| formula | space group | theory | remark | result | expt. |
|---|---|---|---|---|---|
| Mn3Fe6Ir3Ga4 | Cm | r²SCAN | - | largest atomic magnetic moment 3.57 μ_B; μ_0M 1.01 T; absolute spin polarisation at the Fermi level 17 %; ferromagnetic stabilization energy relative to the lowest competing magnetic order -28 meV per magnetic atom | - |
| tetragonal copper fluoride (CuF2) | I41/amd, No. 141 | r²SCAN | - | largest atomic magnetic moment 0.72 μ_B; μ_0M 0.00 T; ferromagnetic stabilization energy relative to the lowest competing magnetic order -59.9 meV per magnetic atom | CuF2 (monoclinic distorted rutile, P21/c): ordered moment 0.75 μB (for Cu, neutron powder diffraction) |
| tetragonal SrLuCuFeO5 | P4mm, No. 99 | r2SCAN+U | - | largest atomic magnetic moment 3.72 μ_B; μ_0M 0.00 T; ferromagnetic stabilization energy relative to the lowest competing magnetic order -127 meV per magnetic atom | - |
| Cu4CrSe5 | R-3m | r2SCAN+rVV10 | the magnetic order is undecided | largest atomic magnetic moment 2.97 μ_B; μ_0M 0.17 T; absolute spin polarisation at the Fermi level 8 %; ferromagnetic stabilization energy relative to the lowest competing magnetic order 0.0 meV per magnetic atom | - |
| triclinic Cu2B2O5 | P-1, No. 2 | r2SCAN+U | - | largest atomic magnetic moment 0.74 μ_B; μ_0M 0.00 T; ferromagnetic stabilization energy relative to the lowest competing magnetic order -12 meV per magnetic atom | - |
| monoclinic chromium niobium ruthenium selenide (CrNbRuSe6) | Pc, No. 7 | r2SCAN+rVV10 | the magnetic order is undecided | largest atomic magnetic moment 2.78 μ_B; μ_0M 0.00 T; absolute spin polarisation at the Fermi level 0.00 %; ferromagnetic stabilization energy relative to the lowest competing magnetic order -2 meV per magnetic atom | - |
| orthorhombic MnCuGa intermetallic | Imma, No. 74 | r²SCAN | - | largest atomic magnetic moment 4.01 μ_B; μ_0M 0.00 T; absolute spin polarisation at the Fermi level 0.00 %; ferromagnetic stabilization energy relative to the lowest competing magnetic order -103 meV per magnetic atom | - |
| rhombohedral calcium iron oxide (CaFe2O4) | R-3m, No. 166 | r²SCAN | - | largest atomic magnetic moment 3.56 μ_B; μ_0M 0.00 T; ferromagnetic stabilization energy relative to the lowest competing magnetic order -184 meV per magnetic atom | CaFe2O4 (Pnma): ordered moment 4 μB (for Fe, 4.2 K) |
| hexagonal Ti2Fe3Al intermetallic | P63/mmc, No. 194 | r²SCAN | - | largest atomic magnetic moment 2.18 μ_B; μ_0M 0.51 T; absolute spin polarisation at the Fermi level 24 % | - |
| monoclinic yttrium nickel titanium sulfide (YNiTiS5) | Cm, No. 8 | r2SCAN+rVV10 | the magnetic order is undecided | largest atomic magnetic moment 0.53 μ_B; μ_0M 0.03 T; absolute spin polarisation at the Fermi level 20 %; ferromagnetic stabilization energy relative to the lowest competing magnetic order 0.0 meV per magnetic atom | - |
| tetragonal iron oxide (FeO) | P42/mmc, No. 131 | r2SCAN+U | - | largest atomic magnetic moment 3.40 μ_B; μ_0M 0.00 T; ferromagnetic stabilization energy relative to the lowest competing magnetic order -75 meV per magnetic atom | FeO (Fm-3m): ordered moment 4.03 μB (for Fe, for the composition Fe₀.₉₉O, at 8 K, by neutron diffraction, on a powder) |
| Cr3Si4O12 | C2 | r2SCAN+U+rVV10 | the magnetic order is undecided | largest atomic magnetic moment 3.18 μ_B; μ_0M 0.11 T; ferromagnetic stabilization energy relative to the lowest competing magnetic order -7 meV per magnetic atom | - |